| Formula | Symmetry | System | observed | Functional | Remark | Result |
|---|---|---|---|---|---|---|
| orthorhombic Sn₄SiGe₅ | Imm2 | (001)-plane biaxial strain: +3% | - | r²SCAN+D3(BJ)-ATM | - | DOS near EF (about ±0.2 eV) 0.059 states/eV per atom |
| trigonal tin silicide (Sn₇Si₅) | P3m1 | -2.4% [11-20] uniaxial strain | - | GFN1-xTB (tight binding) | - | atomic volume 27.8 A^3/atom |
| BN (boron nitride) | - | atomically thin sheet, biaxial in-plane strain ε = +1% | - | PBEsol | - | ionization potential (IP) 5.93 eV |
| Ag2Li3Cl4Br | R3m | - | - | PBEsol | - | average electron effective mass 0.50 m_e |
| trigonal CoCuIn intermetallic | P3m1 | - | - | r2SCAN | - | DOS near EF (about ±0.2 eV) 0.700 states/eV per atom |
| tetragonal Ga₃As₂Sb | I-4m2 | cell parameters taken from Al₃As₂Sb | - | PET-OMAD-S (machine-learned potential) | - | shear modulus (VRH average) 33.59 GPa; Hill Young's modulus EH 83.53 GPa; single-crystal elastic constant C11 105.1 GPa; single-crystal elastic constant C12 19.92 GPa; single-crystal elastic constant C13 39.00 GPa; single-crystal elastic constant C33 81.96 GPa |
| orthorhombic cesium barium iron oxide (CsBaFeO₃) | Cmce | - | - | r2SCAN | - | largest local magnetic moment (spin contribution) 3.850 Bohr magnetons |
| rhombohedral chromium hafnium carbide (CrHfC₂) | R-3m | - | - | PBE | doubtful | DOS near EF (about ±0.2 eV) 0.558 states/eV per atom; mean carrier speed at the Fermi energy 2.405 10⁵ m/s |
| orthorhombic gallium aluminum antimonide (GaAl₄Sb₅) | Imm2 | - | - | MACE-MPA-0+D3(BJ) (machine-learned potential) | - | atomic volume 28.9 A^3/atom |
| hcp nickel | P6₃/mmc | - | Ni (fcc, Fm-3m): ordered moment 0.6 μB (for Ni, 0 K, neutron diffraction) | PBEsol | - | DOS near EF (about ±0.2 eV) 1.987 states/eV per atom; mean carrier speed at the Fermi energy 1.988 10⁵ m/s; spin polarisation of the electronic states near the Fermi level -82.92 %; largest local magnetic moment (spin contribution) 0.643 Bohr magnetons |
| Mo3VS7Se | Cm | at 4 GPa | - | GFN1-xTB (tight binding) | - | atomic volume 16.1 A^3/atom |
| delafossite silver indium oxide | R-3m | - | optical gap 1.9 eV (optical onset) | PBEsol | - | calculated energy band gap 0.29 eV |